{"compound": "TiFe2BaO6", "space_group": "P4/mmm", "method": "PBEsol", "remark": "doubtful", "crystal density [g/cm^3]": 6.226, "mean nearest-neighbor separation [Å]": 1.994, "cell parameter a [Å]": 3.775, "c [Å]": 7.353, "average nearest-neighbor distance at the 12-coordinate Ti site [Å]": 2.507}
{"compound": "CaMg2AsBi", "space_group": "P3m1", "method": "PET-OMat-S+D3(BJ) (machine-learned potential)", "wavenumber of the lowest-lying optical phonon at the Brillouin zone centre (negative if imaginary) [cm^-1]": 81.96}
{"compound": "NbTaS5", "space_group": "Amm2", "system": "under 3 GPa pressure", "method": "optB88-vdW", "theoretical energy band gap [eV]": 0.00}
{"compound": "AgNbO3 (silver metaniobate)", "space_group": "Cmcm", "system": "ε_[001] = +0.5%, uniaxial", "method": "HSE06@PBE", "theoretical E_g (direct) [eV]": 2.883, "lab value": "AgNbO3 (Pbcm): optical gap 2.8 eV (roughly, at an unstated temperature, by optical absorption, on a polycrystal)"}
{"compound": "PdRuGeSi", "space_group": "P4mm", "method": "revTPSS", "remark": "doubtful: it includes the strain energy of another functional's geometry", "heat of formation [eV/atom]": -0.44}
{"compound": "SrH2", "space_group": "Fm-3m", "method": "PBEsol", "wavenumber of the lowest-lying optical phonon at the Brillouin zone centre (negative if imaginary) [cm^-1]": 627.3, "mean high-frequency relative permittivity": 3.825, "static refractive index n(0) averaged over directions": 1.956, "optical anisotropy Δn (n_e − n_o)": 0.000}
{"compound": "WVO4", "space_group": "Cmmm", "system": "-1% biaxial strain in the (010) plane", "method": "PBE", "longest O–X distance (X = first-shell neighbor) [Å]": 2.025, "lattice strain Δd/d_0 of the (010) planes [%]": 0.371}
{"compound": "LuF3 (lutetium(III) fluoride)", "space_group": "P-3m1", "system": "under biaxial strain of +2.4% in the (0001) plane", "method": "PBE", "mean high-frequency relative permittivity": 2.337, "static refractive index n(0) averaged over directions": 1.529, "optical anisotropy Δn (n_e − n_o)": -0.013, "lab value": "unstrained LuF3 (Pnma): electronic permittivity 2.529 (along a, 295 K, polarized infrared reflectance), refractive index 1.525 (at 589 nm)"}